According to PBE, a (010) film of Ba2AlAs (about 8 Å thick (on the ordered crystal's own axes), with Ga for the outermost Al) has a mean distance to the nearest neighbour of 3.024 Å, a height between the outermost atoms of 5.193 Å and a distance from a replaced site to the nearest atom of the rest of the film of 2.652 Å. According to PBE, a sulfur atom occupying a phosphorus lattice site (SP) in BaCd2P2 [P-3m1, #164] (1 out of 12) has a lattice constant a of 4.489 Å, a lattice constant c of 7.554 Å, a mean distance from the doped site to its 4 nearest neighbours of 2.858 Å and a change in volume per atom of 0.897 %. At the PBE level, the (11-20) surface of Ge3Si [P3m1] (11.8 Å film, hydrogen-capped) shows a computed band gap of 0.88 eV. According to LDA+U, a (100)-oriented SbVO4 surface [I-4m2, #119] (3.9 Å slab) has an electron affinity of 4.10 eV. At the PBE+D3(BJ) level, an ultrathin sheet of In3Ga3Se4Te2 [Cm, #8] (thickness of 2 layers) shows a mean electron mass of 0.14 m_e. According to PBEsol, SiGe [P3m1] has a computed widest gap near the Fermi level of 0.389 eV and a computed gap between filled and empty levels of 0.389 eV. As measured, Si0.5Ge0.5 (alloy, amorphous) has an optical gap of 1.43 eV (film, hydrogenated a-Si,Ge:H, about 50 at.% Ge, magnetron sputtered, Tauc plot). At the r2SCAN level, a (001)-oriented MoFe2B4 surface [Immm, #71] (6.2 Å slab) (remark: doubtful: it includes the strain energy of another functional's geometry) shows a surface energy of 2.09 J/m2. At the PBEsol level, a (11-20)-oriented CoPd surface [P-6m2, #187] (9.3 Å slab) shows a mean distance to the nearest neighbour of 2.435 Å, a distance between the film's outermost nuclei of 8.106 Å and a shortest distance between two atoms of 2.296 Å. At the HSE06 level, a (100) film of ThAgPO (about 8 Å thick (on the ordered crystal's own axes), with Zr for the outermost Th) shows a computed smallest direct gap of 0.777 eV. At the LDA level, a neutral silicon-on-cobalt antisite defect (SiCo) in B20 cobalt monosilicide [P213, #198] (cobalt-rich, 32 atoms/cell) (remark: doubtful: it includes the strain energy of another functional's geometry) shows a defect formation energy of 4.85 eV. At the PBE level, Se substituting for P in Mg2PBr [Cm] (under -3% of biaxial strain in the (11-20) plane (on the ordered crystal's own axes), 25% Se) shows a lattice constant a of 7.197 Å, a lattice constant b of 4.447 Å, a lattice constant c of 7.330 Å, a mean distance from the doped site to its 4 nearest neighbours of 2.610 Å and a change in volume per atom of 1.688 %. At the HSE06@PBE level, an ultrathin sheet of orthorhombic germanium selenide (thickness of 2 layers) shows an electron affinity of 3.30 eV. In the lab, GeSe (Pnma) shows an electron affinity of 4.27 eV (ionisation energy less the band gap). At the PBE level, a (110)-oriented chalcopyrite lithium indium telluride surface (6.9 Å slab) shows a surface energy of 0.29 J/m2. At the MACE-MPA-0 (machine-learned potential) level, a (010)-oriented Mg3Zn2O5 surface [Immm, #71] (8.5 Å slab) shows a surface energy of 0.71 J/m2. At the LDA level, AlB2-type niobium diboride [P6/mmm, #191] (+1.2% biaxial strain in the (0001) plane) shows a density of states within about 0.4 eV of the Fermi level of 0.328 states/eV per atom. At the PBEsol level, a (100)-oriented Ag4TiS4 surface [I-42m, #121] (11.8 Å slab) shows a mean distance to the nearest neighbour of 2.357 Å, a distance between the film's outermost nuclei of 12.08 Å and a shortest distance between two atoms of 2.261 Å. At the PBEsol level, Nb3WC4 [Pm-3m, #221] shows a volume of 10.8 Å³/atom. According to revPBE, a phosphorus atom occupying a sulfur lattice site (PS) in Mg2SSe [I-4m2, #119] (1 out of 8) (remark: doubtful: it includes the strain energy of another functional's geometry) has a substitution energy of 3.17 eV. According to PBE+D3(BJ), α-tin monoxide has a volume of 17.5 Å³/atom. Measurements on it find a volume of 17.48 Å³/atom (diffraction). According to PBE, a (10-10)-oriented Hf2ZrC3 surface [P-3m1, #164] (5.7 Å slab) has a mean distance to the nearest neighbour of 2.137 Å, a distance between the film's outermost nuclei of 4.338 Å and a shortest distance between two atoms of 2.129 Å. At the r2SCAN+rVV10 level, a neutral N interstitial in InGaAl2N4 [P-42m] (64-atom cell) shows a computed widest gap near the Fermi level of 1.412 eV and a computed gap between filled and empty levels of 1.412 eV. According to HSE06, a calcium atom occupying a rubidium lattice site (CaRb) (site 1 of 2) in Rb2Sn2O3 [R-3m, #166] (1 out of 8) (remark: doubtful) has a net spin moment of the cell of 1 μB. At the HSE06 level, a neutral Cl vacancy (site 1 of 3) in Na6Cl5Br [C2/m] (36-atom cell) shows a computed widest gap near the Fermi level of 4.090 eV, a computed gap between filled and empty levels of 0.833 eV, a net spin moment of the cell of 1 μB and a largest spin moment on one atom of 0.019 μB. At the WC level, a fluorine atom occupying an oxygen lattice site (FO) in cupric oxide (CuO) [P42/mmc, #131] (1 out of 16) shows a density of states within about 0.4 eV of the Fermi level of 0.591 states/eV per atom. According to revPBE+D3(BJ), GeSi3O8 [Immm, #71] has a computed widest gap near the Fermi level of 3.435 eV and a computed gap between filled and empty levels of 3.435 eV. At the HSE06@PBE level, the (11-20) surface of LaYO3 [P3m1] (5.7 Å film) shows a computed band gap of 3.87 eV. According to PBEsol, Sc4InN5 [I4/mmm] has a lattice constant a of 3.185 Å, a lattice constant c of 22.66 Å, a density of 5.269 g/cm³, a mean distance to the nearest neighbour of 2.222 Å and a shortest distance between two atoms of 2.197 Å. At the SevenNet-0 (machine-learned potential) level, a (0001)-oriented 2H-silver surface (4.7 Å slab) shows a surface energy of 0.77 J/m2. In experiments on Ag (Fm-3m), the mean surface energy is 1.14 J/m² (crystal-vapour). According to PBE, the (100) surface of ZrO2 [P42/nmc] (5.4 Å film) has an electron affinity of 2.31 eV. In experiments on ZrO2 (phase not stated), the electron affinity is 2.4 eV. At the PBE level, a (100)-cut slab of IrCo2Ni (thickness ≈ 10 Å, indexed as {100} in the underlying tetragonal cell, Pt substituted for the outermost Co) shows a work function of 5.00 eV. At the PBEsol level, the (110) face of aluminum antimonide (AlSb) (8.8 Å slab) shows an ionization energy of 4.91 eV. When it is measured, the ionisation energy is 5.22 eV (single crystal, (110) face, 2e+17 carriers per cm³, 300 K, p-type, photoemission threshold). According to PBEsol, a (010)-oriented SnGe3Se2Te2 surface [Cm, #8] (8.2 Å slab) has an electron affinity of 4.07 eV.